Computed values

## trigonal Ag1 Se2 Tl1 (P$\bar{3}$1m, no. 162)
DFT-r2SCAN results
V/N: 28 Å³/atom
observed: volume = 28.01 Å³/atom (diffraction)

## ZB InP
BEEF-vdW results
aggregate shear modulus: 30.5 GPa
Young's modulus (isotropic average): 77.7 GPa
polycrystalline Poisson's ratio ν: 0.275
C$_{11}$: 84.3 GPa
C$_{12}$: 44.1 GPa
C$_{13}$: 44.1 GPa
observed: shear modulus = 34 GPa, Young's modulus = 93.8 GPa (zincblende, isotropic polycrystal average), Poisson's ratio = 0.37 (zincblende, single crystal, 300 K, stress and strain within (111) plane, derived from measured elastic constants, ultrasound velocity), C11 = 101.1 GPa (zincblende, 300 K), C12 = 57.6 GPa (cubic ZnS structure)

## hexagonal Ga3 Sc5 (P6$_3$/mcm, no. 193)
DFT-PBEsol results
lattice constant a: 8.013 Å
lattice constant c: 5.858 Å
observed: a = 8.067, c = 6.036 Å (Si3Mn5 type)

## tetragonal Pb1 Te3 Tl4 (I4/mcm, no. 140)
rev-vdW-DF2 results
enthalpy of formation: -0.3 eV atom⁻¹

## orthorhombic S3 Ta1 Tl1 (Pnma, no. 62)
DFT-PBE results
enthalpy of formation: -0.8 eV atom⁻¹

## hexagonal Al1 N1 Ti2 (P6$_3$/mmc, no. 194)
revPBE results
compression modulus: 150 GPa
observed: bulk modulus = 176.3 GPa (ultrasonic pulse echo)

## rock-salt HfN
MS2 results
enthalpy of formation: -1.8 eV atom⁻¹
observed: formation enthalpy = -1.914 eV/atom (NaCl type)

## body-centered cubic K
rVV10 results
C$_{33}$: 4.7 GPa
C$_{44}$: 2.9 GPa
C$_{66}$: 2.9 GPa
observed: C44 = 1.88 GPa (single crystal)

## antifluorite K$_2$Se
optB86b-vdW results
calculated direct gap E$_g$^dir: 2.24 eV

## CeIn3 (Pm-3m)
r²SCAN+rVV10 results
remark: in its own antiferromagnetic order
net magnetization: 0.0 Bohr magnetons per atom

## orthorhombic Sb2Se3 (Pnma)
vdW-DF2 results
enthalpy of formation: -0.2 eV atom⁻¹
observed: formation enthalpy = -128.7 kJ/mol (298.15 K, weighted average of two determinations, calorimetry)

## Ba2YGaTe5 (Cmc21)
vdW-DF3-opt2 results
calculated direct gap E$_g$^dir: 0.26 eV
observed: band gap = 1.08 eV (powder, diffuse reflectance)

## tetragonal Be12 Ti1 (I4/mmm, no. 139)
PBE+D3 results
V/N: 8 Å³/atom

## tetragonal GeO$_2$
DFT-PBEsol results
lattice constant a: 4.428 Å
lattice constant c: 2.884 Å
observed: a = 4.4, c = 2.9 Å (tetragonal)

## ZrIr (Pm-3m)
DFT (LDA) results
V/N: 17 Å³/atom
observed: volume = 18.26 Å³/atom (diffraction)

## CdI2-type TiCl$_2$
BLYP results
remark: it relaxed far from the starting structure; in its own antiferromagnetic order
net magnetization: 0.0 Bohr magnetons per atom

## L12 ZrRh$_3$
revTPSS results
enthalpy of formation: -0.7 eV atom⁻¹

## Th3P4-type Zr$_3$N$_4$, single point on the r2SCAN geometry
DFT-HSE06 results
calculated bandgap: 1.6 eV
observed: band gap = 1.6 eV (cubic (c-Zr3N4))

## Fe2BP3O12 (P63/m)
r²SCANh results
V/N: 11 Å³/atom
observed: volume = 11.49 Å³/atom (293 K, diffraction)

## orthorhombic PbHfO$_3$ (Pbam, no. 55)
optB88-vdW results
lattice constant a: 5.873 Å
unit-cell edge length b: 11.779 Å
lattice constant c: 8.226 Å
observed: a = 5.84, b = 11.7, c = 8.19 Å (single crystal, 295 K, single-crystal X-ray diffraction, on the paper's own axes)

## anti-CdI2-type Ta$_2$C
HSEsol results
V/N: 14 Å³/atom
observed: volume = 13.77 Å³/atom (293 K, diffraction)

## NaNO2 (Imm2)
r²SCANh results
compression modulus: 31 GPa
observed: bulk modulus = 21.9 GPa (single crystal, diamond-anvil single-crystal XRD)

## orthorhombic K4 Nb2 S11 (Pca2$_1$, no. 29)
revPBE+D3 results
V/N: 25 Å³/atom
observed: volume = 25.87 Å³/atom (293 K, diffraction)

## RbCaF3 (Pm-3m)
revTPSS results
enthalpy of formation: -3.4 eV atom⁻¹